How well do first-principles methods describe Rb2ZnCl4 (Pnma)?

Volume. Measurements give 30.66 Å³/atom (diffraction) and 29.95 Å³/atom (diffraction). Calculations give 29.26 Å³/atom with r2SCAN+rVV10 and 30.66 Å³/atom with r²SCAN.